Simulation summary

Sn4Zn2S3Se3 [No. 156] was studied in r2SCAN+SOC (remark: doubtful: the gap is so narrow that the bands may be inverted), where its CBM effective mass equals 1.03 m₀.
HgZn4SSe4 [No. 160] (+1% biaxial (10-10) strain at constant perpendicular cell length) was studied in MACE-MPA-0 (machine-learned potential), where its frequency of the lowest Γ-point optical mode (negative values denote imaginary frequencies) equals 24.12 1/cm.
Within GGA-PBEsol, magnesium metavanadate (MgV2O6) [No. 12] is found to have a frequency of the lowest Γ-point optical mode (negative values denote imaginary frequencies) of 94.58 1/cm.
Ga2SSe2 [No. 44] (+2% biaxial (001) strain at constant perpendicular cell length) was studied in M06, where its calculated electronic band gap equals 2.92 eV.
Within PET-MAD-S 1.6 (machine-learned potential), SnZn3Se2STe [No. 8] is found to have a mean atomic volume of 25.4 Å³/atom.
Mo3Cr5 [No. 123] was studied in r²SCAN, where its E_form equals 0.24 eV/atom.
iron tetraboride (FeB4) [No. 71] was studied in r²SCAN, where its mean atomic volume equals 7.2 Å³/atom. Experiment gives FeB4 (Pnnm) a volume of 7.28 Å³/atom (diffraction).
Within GW (G₀W₀@HSE06), Cs2NaInH6 [No. 225] (external pressure of 1.5 GPa) is found to have a calculated min. direct gap of 3.974 eV.
Within SevenNet-l3i5 (machine-learned potential), PdAu4Sn [No. 12] is found to have a mean atomic volume of 18.5 Å³/atom.
Ti6Al2C [No. 225] was studied in HSE, where its mean atomic volume equals 15.3 Å³/atom.
GeSi3 [R-3] (-0.5% uniaxial strain along [0001]) was studied in Tersoff (force field), where its strain-induced change in total energy equals 0.162 meV atom⁻¹ and its uniaxial stress (tension positive) equals -0.550 GPa.
Within CHGNet 0.3.0+D3(BJ) (machine-learned potential), Cd2Zn3S2Se3 [No. 44] (+1% (001) biaxial strain) is found to have a strain-induced change in total energy of 0.604 meV atom⁻¹ and a half-trace of the in-plane stress tensor (compression negative) of 0.386 GPa.